First-principles data

Crystal & Space group & System & Theory & Remark & Result & measured \\
\hline
WO3 (tungsten oxide) & P-421m, no. 113 & substitutional Bi on the W site, 12.5% Bi & HSE06 & - & calculated widest gap near the Fermi level 2.546 eV; calculated gap between filled and empty levels 0.000 eV & undoped WO3 (phase not stated): band gap = 2.7 eV (indirect, approximate) \\
ScIn3S6 (scandium indium sulfide) & R3, no. 146 & substitutional Ga on the In site (site 1 of 3), 1 in 12 & DD-RSH-CAM & - & calculated widest gap near the Fermi level 2.485 eV; calculated gap between filled and empty levels 2.485 eV & - \\
Sn3SiO8 & Immm, no. 71 & substitutional In on the Sn site (site 1 of 2), 1 in 9 & PBEsol+D3(BJ) & - & calculated widest gap near the Fermi level 1.602 eV; calculated gap between filled and empty levels 0.000 eV & - \\
Sr3Fe3Si2NbO14 & P321, no. 150 & substitutional Ga on the Si site, 1 in 6 & r2SCAN & not the ground state & calculated widest gap near the Fermi level 1.593 eV; calculated gap between filled and empty levels 0.000 eV & - \\
Sr2GeO4 & P21/c & H substituting for O (site 3 of 4), 1 in 16 & HSE06 & - & calculated widest gap near the Fermi level 3.019 eV; calculated gap between filled and empty levels 1.711 eV; net spin moment of the cell 1 μB; largest spin moment on one atom 0.146 μB & - \\
γ-Ba4Ta2O9 & P63/m, no. 176 & substitutional In on the Ta site, 1 in 4 & HSE06 & - & calculated widest gap near the Fermi level 3.278 eV; calculated gap between filled and empty levels 1.131 eV; net spin moment of the cell 2 μB; largest spin moment on one atom 0.547 μB & - \\
ScAlO3 perovskite & Pnma & - & HSE06 & - & calculated widest gap near the Fermi level 6.611 eV; calculated gap between filled and empty levels 6.611 eV & - \\
Be6Cd2Zn4Te11Br & Cm, no. 8 & close pair & HSE06 & - & calculated widest gap near the Fermi level 0.405 eV; calculated gap between filled and empty levels 0.169 eV; largest spin moment on one atom 0.001 μB & - \\
W2Se3Te & P2/m, no. 10 & substitutional Sb on the Te site, 1 in 4 & rVV10 & - & calculated widest gap near the Fermi level 0.772 eV; calculated gap between filled and empty levels 0.000 eV & - \\
MgZn7O8 & R3m & neutral O vacancy (site 4 of 8), 48-atom cell & HSE06 & - & calculated widest gap near the Fermi level 1.848 eV; calculated gap between filled and empty levels 1.848 eV & - \\
scheelite-type SrMoO4 & I41/a, no. 88 & - & HSE06 & - & calculated widest gap near the Fermi level 5.414 eV; calculated gap between filled and empty levels 5.414 eV & - \\
KNbO3 (potassium niobium oxide) & Pm, no. 6 & substitutional Zn on the Nb site, 1 in 8 & HSE06 & doubtful: the moment doesn't fit the electron count, so bands are partly filled on this k-mesh & calculated widest gap near the Fermi level 2.322 eV; calculated gap between filled and empty levels 0.000 eV; net spin moment of the cell 2 μB; largest spin moment on one atom 0.362 μB & - \\
CaInClBr2 & Cmcm, no. 63 & neutral Cl vacancy defect, 30-atom cell & r2SCAN & - & calculated widest gap near the Fermi level 1.894 eV; calculated gap between filled and empty levels 0.837 eV & - \\
Zn8S3Se2Te3 & Pm, no. 6 & substitutional As on the S site (site 2 of 3), 1 in 6 & HSE06 & - & calculated widest gap near the Fermi level 1.598 eV; calculated gap between filled and empty levels 0.000 eV & - \\
pyrite-type MgO2 & - & - & DD-r2SCANH & - & calculated widest gap near the Fermi level 8.468 eV; calculated gap between filled and empty levels 8.468 eV & MgO2 (Pa-3): optical gap = 4.41 eV (nanostructure, UV-Vis absorption) \\
CaAl2B2O7 & R32, no. 155 & substitutional In on the Al site, 1 in 8 & HISS & - & calculated widest gap near the Fermi level 6.937 eV; calculated gap between filled and empty levels 6.937 eV & - \\
LiSr4B3N6 & Im-3m, no. 229 & neutral B vacancy defect, 28-atom cell & DD-RSH-CAM & doubtful & calculated widest gap near the Fermi level 2.160 eV & - \\
CdHg3Zn3Te7 & R3m & neutral Hg-on-Zn antisite (site 3 of 3), 42-atom cell & CAM-B3LYP & - & calculated widest gap near the Fermi level 2.926 eV; calculated gap between filled and empty levels 2.926 eV & - \\
tetradymite-type Sb2SeTe2 & - & substitutional Ag on the Sb site, 1 in 14 & PBEsol+D3 & - & calculated widest gap near the Fermi level 0.228 eV; calculated gap between filled and empty levels 0.000 eV & undoped Sb2SeTe2 (R-3m): band gap = 0.34 eV (296 K, optical transmission) \\
MgTiF6 (magnesium titanium fluoride) & P-31c, no. 163 & substitutional Bi on the Ti site, 1 in 6 & HSE06 & - & calculated widest gap near the Fermi level 2.621 eV; calculated gap between filled and empty levels 1.627 eV; net spin moment of the cell 1 μB; largest spin moment on one atom 0.278 μB & - \\
AgHg2I5 & P1 & - & HSE06 & - & calculated widest gap near the Fermi level 2.371 eV; calculated gap between filled and empty levels 2.371 eV & - \\
Ag3In2GaSe6 (silver indium gallium selenide) & C2, no. 5 & substitutional Zn on the In site (site 1 of 3), 1 in 4 & HSE06 & doubtful: the k-mesh, or the interpolation on it, may be too coarse & calculated widest gap near the Fermi level 1.126 eV & - \\
γ-Y2Si2O7 & P21/c & S substituting for O (site 3 of 4), 7.14% S & AM05 & - & calculated widest gap near the Fermi level 4.474 eV; calculated gap between filled and empty levels 4.474 eV & - \\
NaInTiF6 (sodium indium titanium fluoride) & P312, no. 149 & - & RS-DDH & - & calculated widest gap near the Fermi level 5.229 eV; calculated gap between filled and empty levels 5.229 eV & - \\